First-principles data

crystal, space group, system, method, remark, result, measured
Zn2PtGe, P63/mmc, -3% biaxial strain in the (0001) plane, MGGAC, -, mean density of states in a window of roughly ±0.2 eV centred on EF 0.227 states/eV per atom, -
FeRuSr2Se6, C2/m, -, DFT-PBEsol, not the ground state, mean bond length between the Se site and its 2 nearest neighbours 2.509 Å, -
Sn3TiS5Te3, P3m1, -, rev-vdW-DF2, -, formation enthalpy -0.50 eV atom⁻¹, -
Ga5P2BiSb2, R3m, -, SevenNet-0 (machine-learned potential), without LO-TO splitting, maximum zone-center phonon frequency (no LO-TO splitting) 339 cm⁻¹, -
TlGaFe6, P4/mmm, -, DFT-PBEsol, -, volume per atom 12.6 Å³/atom, -
C2H8Cl2N4Te2Zn, P-1, -, MACE-MPA-0+D3(BJ) (machine-learned potential), -, volume per atom 15.5 Å³/atom, -
Sr2NaKCl6, R3, -, AM05, -, theoretical bandgap energy 5.39 eV, -
VTiHf2O8, Pmm2, at 3 GPa, SCAN, -, magnetic moment 0.08 Bohr magnetons per atom, -
C3F5AuClN, P21/m, -, rVV10, doubtful, hole effective mass (harmonic mean over directions) 2.041 m_0, -
GaAgP2Se6, P-31c, +1% biaxial strain in the (0001) plane, r2SCAN+D3(BJ), -, "theoretical direct gap Eg,dir 0.851 eV", "unstrained GaAgP2Se6 (α, orthorhombic, Pbca): band gap = 2.6 eV"
tetragonal RuTa, -, -, DFT-PBEsol, -, R at 589 nm 52.52 %; index of refraction at 589 nm 4.234; extinction coefficient k at 589 nm 2.877; index of refraction at 193 nm 1.335, -
Sn2Co4Fe3, P-3m1, -, DFT-PBEsol, -, volume per atom 12.6 Å³/atom, -
InCaBr6, Fm-3m, -, WC, doubtful: it includes the strain energy of another functional's geometry, formation enthalpy -1.09 eV atom⁻¹, -
As2SeTe2, R-3m, -, DFT (LDA), -, volume per atom 25.1 Å³/atom, -
C14H12CoN2O10, P-1, at 8 GPa, r2SCAN+rVV10, -, theoretical bandgap energy 0.00 eV, -
Fe2CrSi3, Cmmm, -, DFT (LDA), doubtful: it relaxed to a cell whose proportions differ from the given one's by over 8%, "speed of sound (shear waves, polycrystal) 4.332 km/s; Debye temperature (elastic) 619.4 K", -
CdAg2AuSc4, R-3m, +2% uniaxial strain along [0001], DFT-r2SCAN, -, volume per atom 20.4 Å³/atom, -
Al2InAsSb2, Cm, -, OFR2, -, hole effective mass (harmonic mean over directions) 0.151 m_0, -
PtNbTa, P4/nmm, -, SevenNet-l3i5 (machine-learned potential), -, "elastic stiffness coefficient c44 47.69 GPa; ν (Hill average) 0.396; polycrystalline longitudinal elastic wave velocity vl 4.080 km/s; speed of sound (shear waves, polycrystal) 1.692 km/s; Debye temperature (elastic) 219.3 K", -
CoMoV3Ti3, R-3, -, r2SCAN+rVV10, -, mean density of states in a window of roughly ±0.4 eV centred on EF 1.082 states/eV per atom, -
WHfO4, I41md, -, vdW-DF-cx, doubtful: it includes the strain energy of another functional's geometry, formation enthalpy -2.72 eV atom⁻¹, -
Ca2C, Fm-3m, -, WC, -, formation enthalpy 0.29 eV atom⁻¹, -
C10H2I2O2S2, P21/c, at 3 GPa, r2SCAN+D3(BJ), -, cell parameter a 3.785 Å; lattice constant b 6.569 Å; cell length c 20.32 Å; calculated density 3.138 g/cm^3; mean nearest-neighbour (NN) spacing 1.391 Å; minimum distance from O to its nearest neighbors 1.227 Å, "C10H2I2O2S2 (P21/c): a = 4.168, b = 6.676 Å (single crystal, 93.1 K, single-crystal X-ray diffraction, on the paper's own axes)"
Ni5Rh3, I-4m2, -, TM, -, mean density of states in a window of roughly ±0.2 eV centred on EF 1.481 states/eV per atom; spin polarisation in the vicinity of the Fermi level -29.46 %; maximum atom-resolved spin moment 0.730 μ_B, -